Computed values

PET-MAD-S 1.6 (machine-learned potential) run on tetragonal Li₄Rh₄PbSi₃ [I4mm] (remark: without LO-TO splitting) finished: highest-frequency Γ mode without LO–TO splitting = 435 cm-1
r2SCAN run on tetragonal Ag₂CuRu [P4mm] (remark: without LO-TO splitting) finished: highest-frequency Γ mode without LO–TO splitting = 222 cm-1
PBEsol run on monoclinic TlLiCd₃O₄ [Cm] (remark: without LO-TO splitting) finished: highest-frequency Γ mode without LO–TO splitting = 520 cm-1
r2SCAN+D3(BJ) run on trigonal CaSnF₆ [P312] (remark: without LO-TO splitting) finished: highest-frequency Γ mode without LO–TO splitting = 598 cm-1
HISS+SOC run on Na2HfTeO6 [R-3] (remark: without LO-TO splitting) finished: highest-frequency Γ mode without LO–TO splitting = 924 cm-1
HSE06 run on orthorhombic nickel ditelluride [Pnnm] (remark: without LO-TO splitting) finished: highest-frequency Γ mode without LO–TO splitting = 209 cm-1
MACE-MPA-0 (machine-learned potential) run on LaCeIr2Ga6 [Amm2] (remark: without LO-TO splitting) finished: highest-frequency Γ mode without LO–TO splitting = 239 cm-1
PBEsol run on MgSc2Pd3 [P4/mmm], at 2.5 GPa (remark: without LO-TO splitting) finished: highest-frequency Γ mode without LO–TO splitting = 296 cm-1
PBEsol run on cubic cesium potassium antimonide (remark: without LO-TO splitting) finished: highest-frequency Γ mode without LO–TO splitting = 110 cm-1
SevenNet-l3i5 (machine-learned potential) run on tetragonal TaVTi₄Ga₂ [I4/mmm], (001) plane strained biaxially by -2% (remark: doubtful: it relaxed to a cell whose proportions differ from the given one's by over 8%; without LO-TO splitting) finished: highest-frequency Γ mode without LO–TO splitting = 289 cm-1
PET-MAD-S 1.6 (machine-learned potential) run on tetragonal MgPdZn₂ [I4/mmm] (remark: without LO-TO splitting) finished: highest-frequency Γ mode without LO–TO splitting = 278 cm-1
PET-OMAD-S (machine-learned potential) run on Mg3YZn4 [P4/mmm] (remark: without LO-TO splitting) finished: highest-frequency Γ mode without LO–TO splitting = 252 cm-1
r2SCAN run on trigonal magnesium oxide [P3m1] (remark: without LO-TO splitting) finished: highest-frequency Γ mode without LO–TO splitting = 685 cm-1; vs expt.: MgO (rocksalt, Fm-3m): highest zone-centre phonon = 396.5 cm⁻¹ (single crystal, 295 K, infrared reflectance)
PET-MAD-S 1.6 (machine-learned potential) run on Sr2Au4ZnAgAl4 [C2/m], at 2 GPa (remark: without LO-TO splitting) finished: highest-frequency Γ mode without LO–TO splitting = 306 cm-1
AM05 run on cubic YPd₂Sn [Fm3̄m], under 7.5 GPa pressure (remark: without LO-TO splitting) finished: highest-frequency Γ mode without LO–TO splitting = 193 cm-1
PBEsol run on NaGaAs [C2/m], -3% biaxial strain in the (001) plane (remark: without LO-TO splitting) finished: highest-frequency Γ mode without LO–TO splitting = 274 cm-1
Stillinger-Weber (force field) run on Hg3ZnSe3Te [Pm] (remark: without LO-TO splitting) finished: highest-frequency Γ mode without LO–TO splitting = 296 cm-1
r2SCAN run on Hf3TiIn [Imm2], +3% uniaxial strain along [100] (remark: without LO-TO splitting) finished: highest-frequency Γ mode without LO–TO splitting = 224 cm-1
CHGNet 0.3.0 (machine-learned potential) run on tetragonal Fe₅NiGa₂ [I4/mmm] (remark: without LO-TO splitting) finished: highest-frequency Γ mode without LO–TO splitting = 199 cm-1
PBEsol run on CsPbInCl6 [P312] (remark: without LO-TO splitting) finished: highest-frequency Γ mode without LO–TO splitting = 256 cm-1
r2SCAN run on rhombohedral SnGe₄SSe₄ [R3m], [0001] axis strained uniaxially by -3% (remark: without LO-TO splitting) finished: highest-frequency Γ mode without LO–TO splitting = 250 cm-1
HSE06 run on rhombohedral Rb₄ZnP₂ [R3̄m] (remark: without LO-TO splitting) finished: highest-frequency Γ mode without LO–TO splitting = 405 cm-1
r2SCAN run on orthorhombic AuSn₂ [Pnnm] (remark: without LO-TO splitting) finished: highest-frequency Γ mode without LO–TO splitting = 167 cm-1
PBEsol run on monoclinic CaAl₃Ge [Cm] (remark: without LO-TO splitting) finished: highest-frequency Γ mode without LO–TO splitting = 358 cm-1
LDA run on tetragonal MgTlAs [P4/nmm] (remark: without LO-TO splitting) finished: highest-frequency Γ mode without LO–TO splitting = 276 cm-1
rVV10 run on HfTe2 [P63mc], at 3 GPa (remark: without LO-TO splitting) finished: highest-frequency Γ mode without LO–TO splitting = 186 cm-1
r2SCAN run on Cs4Cd2SnSi [Amm2] (remark: without LO-TO splitting) finished: highest-frequency Γ mode without LO–TO splitting = 286 cm-1
PBEsol run on tetragonal Ba₂Mg₂P₂O [I4/mmm] (remark: without LO-TO splitting) finished: highest-frequency Γ mode without LO–TO splitting = 394 cm-1
r2SCAN run on La6As2SbBi3 [C2/m], at 3 GPa (remark: without LO-TO splitting) finished: highest-frequency Γ mode without LO–TO splitting = 159 cm-1
r2SCAN+D3(BJ) run on monoclinic tellurium disulfide [C2], +6.75% shear, axes [001] and [010] (remark: doubtful: it relaxed to a cell whose proportions differ from the given one's by over 8%; without LO-TO splitting) finished: highest-frequency Γ mode without LO–TO splitting = 417 cm-1
LDA run on L12 Pt₃Pb (remark: without LO-TO splitting) finished: highest-frequency Γ mode without LO–TO splitting = 161 cm-1
PBEsol run on monoclinic NaIn₂GaI₄ [P2/m], [001] axis strained uniaxially by +1.5% (remark: without LO-TO splitting) finished: highest-frequency Γ mode without LO–TO splitting = 130 cm-1